DFT results

In the lab, WSSe (R3m) shows an optical gap of 1.77 eV (film, 1 layer, 295 K, micro-photoluminescence peak).
Q: What does PBE+D3(BJ) give for rhombohedral WSSe (space group R3m)?
A: The theoretical band gap is 0.84 eV.

Q: What does PBEsol give for a (0001)-cut slab of Fe (ca. 10 Å thick) (remark: doubtful)?
A: The theoretical band gap is 0.00 eV.

Experiment gives bulk CdSe (wurtzite, P63mc) a band gap of 1.75 eV (298 K).
Task: estimate the PBEsol result for the (10-10) face of wurtzite CdSe (space group P6<sub>3</sub>mc) (t<sub>film</sub> = 11.2 Å).
Answer: theoretical band gap 1.11 eV

Task: estimate the HSE06@PBE result for the (11-20) face of trigonal SnSi<sub>5</sub> (space group P3m1) (4.0 Å thick hydrogen-passivated film).
Answer: theoretical band gap 2.75 eV

Q: What does LDA (VWN) give for WC-type TaC?
A: The theoretical band gap is 0.00 eV.

Task: estimate the PBEsol result for a (101)-cut slab of WSi<sub>2</sub> (approx. thickness 9 Å, As instead of the outermost Si).
Answer: theoretical band gap 0.00 eV

Q: What does PBEsol give for the (100) face of tetragonal HfTiCu<sub>2</sub>Ge<sub>2</sub> (space group I4mm) (t<sub>film</sub> = 5.5 Å)?
A: The theoretical band gap is 0.00 eV.

Experiment gives TiS2 (P-3m1) a band gap of 0.2 eV (approximate, degenerate semiconductor).
Task: estimate the LDA result for TiS2 (space group P-3m1).
Answer: theoretical band gap 0.00 eV

Task: estimate the HSE06 result for the (10-10) face of trigonal In<sub>6</sub>SbAs<sub>2</sub>P<sub>3</sub> (space group P31m) (t<sub>film</sub> = 6.5 Å).
Answer: theoretical band gap 1.51 eV

Task: estimate the PBEsol result for tetragonal Cu<sub>3</sub>NiZn<sub>4</sub> (space group I4/mmm).
Answer: theoretical band gap 0.00 eV

In experiments on bulk InGaO3 (β-Ga2O3 type, C2/m), the band gap is 3.3 eV (approximate).
Q: What does HSE06@PBE give for the (100) face of monoclinic InGaO<sub>3</sub> (t<sub>film</sub> = 19.4 Å) (remark: doubtful: differences from other cells or methods may come from unequal k-meshes, smearings or other settings)?
A: The theoretical band gap is 3.09 eV.

Task: estimate the HSE06@PBE result for monoclinic Al<sub>2</sub>GeSiO<sub>7</sub> (space group Cm).
Answer: theoretical band gap 5.57 eV